Simulation summary

## Mg1 O9 V4 (P4/n)
r²SCAN+U results
maximum magnetic moment on an individual atom: 0.71 μ_B
magnetization: 0.00 T
min(E_non-FM) − EFM: -3 meV per magnetic atom

## Rb4BaI6 (R-3c)
r²SCAN+rVV10 results
shear elastic modulus: 6 GPa
Young's modulus (Y): 15 GPa

## Ba15 Cu8 O24 Sn1 (C2)
r²SCAN+U results
maximum magnetic moment on an individual atom: 0.51 μ_B
magnetization: 0.00 T

## Ga1 Ni1 Zn1 (Pnma)
r²SCAN results
E_form: -0.24 eV per atom

## Fe1 Rh2 Sn1 (I4/mmm)
r²SCAN results
E_form: -0.38 eV per atom

## AgCd2GaS4 (Pmn21), (110) surface
the study of adsorption in HSE06+D4 (starting from r²SCAN+rVV10's structures) results
adsorption energy E_ads of CO calculated using HSE06 with the D4 dispersion correction: -0.41 eV

## Ba1 F1 Se1 (C2/m)
r²SCAN+rVV10 results
compression modulus: 47 GPa

## Nb1 O12 P3 Zr1 (R3c)
HSE results
magnetic moment per atom: 0.00 μ_B/atom

## Ni3 Sc4 Si1 (Pmm2)
r²SCAN results
E_form: -0.55 eV per atom

## ordered HgSe0.75S0.25 (P3221)
G0W0@r²SCAN (with r²SCAN's spin-orbit coupling added) results
theoretical Eg^dir (G0W0+SOC): 1.72 eV
theoretical Eg,dir − Eg (G0W0+SOC): 0.00 eV

## BeZnSn2As4 (I-42m)
HSE results
V/N: 23.7 Å³/atom

## (210)-oriented As1 Ga1 Sr1 surface (Pnma)
r²SCAN results
remark: on (210), N next to Ga and Sr, H to As and Sr
r2SCAN activation energy for dissociation of adsorbed NH3: 1.13 eV
r2SCAN NH3(g) dissociative chemisorption barrier: 0.32 eV
transition-state energy ETS for dissociative adsorption of NH3 (r²SCAN): 0.325 eV

## F8 O40 Te1 Ti8 Tl8 W7 (C2)
r²SCANh results
magnetic moment per atom: 0.00 μ_B/atom

## (100)-oriented orthorhombic CaTiO3 surface
r²SCAN+rVV10 results
remark: about 0.3 eV less on a face of like energy
electron affinity (semilocal DFT): 4.04 eV
ionization energy (IE) calculated with a semilocal XC functional: 6.88 eV

## Rb1 Se2 Ti1 (R-3m)
r²SCAN+rVV10 results
E_form: -1.40 eV per atom

## Ba16Co15GaO48 (P-1)
r²SCAN+U results
compression modulus: 93 GPa

## (0001)-oriented Ir2 La4 Te1 surface (R-3m)
RPBE results
ΔE_N (RPBE): -0.33 eV

## B2 Ta3 (P4/mbm)
LDA results
compression modulus: 289 GPa

## Ba1 Hf1 N2 (P4/nmm)
r²SCANh results
V/N: 17.9 Å³/atom

## Ti6GaSi (P-6m2), (0001) surface
RPBE results
remark: on the Ti3Si side of (0001), with the saddle 0.99 eV below the gas
dissociative adsorption barrier of gas-phase N2 (RPBE): 0.00 eV

## antiperovskite Ti3TlN
r²SCAN results
ρ: 8.07 g/cm³
energy relative to competing phases: 37 meV/atom
energy of cohesion: 5.05 eV per atom
total DOS at the Fermi energy: 0.43 per eV per atom

## Cd4Se3S (Pmn21), N on S's site
r²SCAN+rVV10, against HSE06's band edges results
acceptor level above the VBM: 0.44 eV
energy separation between the deepest defect level and the nearest band edge: 0.44 eV
photon energy ħω_max at the maximum of the defect emission band: 1.16 eV
classical barrier for nonradiative carrier capture: 2.61 eV

## Li2In2SiSe6 (Cc)
G0W0 with spin-orbit coupling results
theoretical energy gap: 2.95 eV
observed: optical gap = 2.54 eV (at an unstated temperature)

## CaSc2O4 (Pnma)
r²SCAN+rVV10 results
V/N: 11.6 Å³/atom
observed: volume = 11.80 Å³/atom (diffraction)